{"compound": "GeSb2O7", "space_group": "P-4m2", "method": "r²SCAN+rVV10", "V/N [Å³ per atom]": 11.4}
{"compound": "NaSbO3", "space_group": "C2/c, no. 15", "method": "r²SCAN", "ion-clamped dielectric constant (r²SCAN)": 2.99}
{"compound": "CeHSe", "space_group": "I41md, no. 109", "method": "GGA-PBEsol", "PBEsol Eg of the non-f bands at the Hubbard-I valence [eV]": 2.0}
{"compound": "Rh3Si5", "space_group": "C2/m, no. 12", "system": "without spin polarization", "method": "r²SCAN", "V/N [Å³ per atom]": 15.0}
{"compound": "ZrSe4", "space_group": "P21, no. 4", "method": "r²SCAN+rVV10", "ΔHf [eV/atom]": -0.98}
{"compound": "Mn2ThB2", "space_group": "I4/mmm, no. 139", "method": "r²SCAN", "modulus of rigidity (G) [GPa]": 98, "Young's modulus [GPa]": 236}
{"compound": "VTiSi4", "space_group": "Amm2, no. 38", "method": "r²SCAN", "V/N [Å³ per atom]": 13.5}
{"compound": "Au2PtO5", "space_group": "C2/m, no. 12", "method": "r²SCAN", "remark": "the magnetic order is undecided", "largest atom-resolved magnetic moment [μ_B]": 0.09, "magnetisation μ0M [T]": 0.00, "magnitude of the spin polarization at the Fermi level [%]": 83, "energy advantage of parallel spin alignment over the best alternative arrangement [meV per magnetic atom]": 4}
{"compound": "NiBiY2O6", "space_group": "P1, no. 1", "method": "r²SCAN+U+rVV10", "ΔHf [eV/atom]": -2.54}
{"compound": "Fe5Ir7", "space_group": "Cmmm", "system": "(041) surface", "method": "r²SCAN", "work function φ [eV]": 4.84}
{"compound": "In2CaO2", "space_group": "P-3m1, no. 164", "method": "r²SCAN", "ΔHf [eV/atom]": -1.64}
{"compound": "BeSi2Sb2", "space_group": "C2, no. 5", "method": "r²SCAN+rVV10", "theoretical minimum direct band gap [eV]": 0.75}
{"compound": "Cs2PtI6", "space_group": "Fm-3m", "system": "light: sun, lifetime: 1, gap: HSE06, bands: semilocal", "method": "HSE06, with r²SCAN's spin-orbit correction", "theoretical energy gap of the cell's light-absorbing material [eV]": 1.06, "experiment": "band gap = 1.3 eV (powder, experimental gap)"}
{"compound": "HgCuPd2(102) slab", "space_group": "P4/mmm, no. 123", "method": "r²SCAN", "work function φ [eV]": 4.74}
{"compound": "Ni2Mn2SiAs", "space_group": "R3m, no. 160", "method": "r²SCAN", "bulk modulus B0 [GPa]": 129}
{"compound": "Ta21Os8C18", "space_group": "P-1", "system": "no spin", "method": "r²SCAN", "ΔHf [eV/atom]": -0.53}